With MS-B86bl, we obtain for F5Se2Si (space group C2/m, no. 12) (remark: doubtful: it includes the strain energy of another functional's geometry) an energy of formation of -1.95 eV per atom.
With PBEsol, we obtain for zinc-blende GaN (space group F-43m, no. 216) an energy of formation of -0.58 eV per atom. In experiments on GaN (P63mc), the formation enthalpy is -130 kJ/mol (a quantity whose measured values have been debated).
With MS0, we obtain for the strontium iridium gold carbide Sr2IrAuC (space group P4/mmm, no. 123) (remark: doubtful: it includes the strain energy of another functional's geometry) an energy of formation of -0.30 eV per atom.
With BEEF-vdW, we obtain for As4GaIn4P (space group Imm2, no. 44) an energy of formation of -0.23 eV per atom.
Calculations on the titanium gallium tantalum carbide TiGaTa2C4 (space group P2/m, no. 10) with PBEsol yield an energy of formation of -0.23 eV per atom.
With PBEsol, we obtain for the barium lutetium sulfide BaLu2S4 (space group Fd-3m, no. 227) an energy of formation of -2.02 eV per atom.
With r2SCAN+D4, we obtain for the barium strontium gallium oxide BaSrGa4O8 (space group F-43m, no. 216) an energy of formation of -2.19 eV per atom.
With LDA, we obtain for ClINa2 (space group I-42d, no. 122) (remark: doubtful: it includes the strain energy of another functional's geometry) an energy of formation of -1.63 eV per atom.
Calculations on GeSi3C3Sn (space group Pm) with PBEsol yield an energy of formation of 0.26 eV per atom.
With PET-OMat-S (machine-learned potential), we obtain for ZrTiZn4 intermetallic (space group F-43m, no. 216) an energy of formation of -0.26 eV per atom.
With WC, we obtain for HfVGa intermetallic (space group P4/nmm, no. 129) (remark: doubtful: it includes the strain energy of another functional's geometry) an energy of formation of -0.35 eV per atom.
Calculations on MgSc2In (space group P4/mmm) with LAK yield an energy of formation of -0.33 eV per atom.
Calculations on the barium calcium fluoride BaCaF2 (space group R-3m, no. 166) with SCAN yield an energy of formation of -3.14 eV per atom.
Calculations on InGa5P6 (space group Pmm2) with PET-OMat-S (machine-learned potential) yield an energy of formation of -0.38 eV per atom.
With r²SCAN, we obtain for TaIrGe (space group F-43m) an energy of formation of -0.70 eV per atom.
With r²SCAN, we obtain for LuYRu2Si2 (space group P4mm) an energy of formation of -0.89 eV per atom.
Calculations on the calcium lead iodide CaPb2I6 (space group C2/m, no. 12) with LDA yield an energy of formation of -1.29 eV per atom.
With PBEsol, we obtain for the tantalum vanadium nitride TaVN2 (space group Pmma, no. 51) an energy of formation of -1.14 eV per atom.
Calculations on Br5ClCs2Si (space group I4mm, no. 107) with HSE06 yield an energy of formation of -1.42 eV per atom.
Calculations on Nb3Ir (space group Pm-3n) with HSE06 (remark: doubtful: it includes the strain energy of another functional's geometry) yield an energy of formation of -0.58 eV per atom.
With HSE06+D3(BJ), we obtain for the tungsten molybdenum sulfide W2MoS6 (space group Cm, no. 8) an energy of formation of -1.04 eV per atom.
With PET-MAD-S 1.6 (machine-learned potential), we obtain for AlAs3BGaInN (space group P1, no. 1) an energy of formation of -0.23 eV per atom.
Calculations on AuSnIn2 (space group Pm) with PBEsol yield an energy of formation of -0.10 eV per atom.
With PBEsol, we obtain for Au2GeSSe2 (space group Cmc21) an energy of formation of -0.08 eV per atom.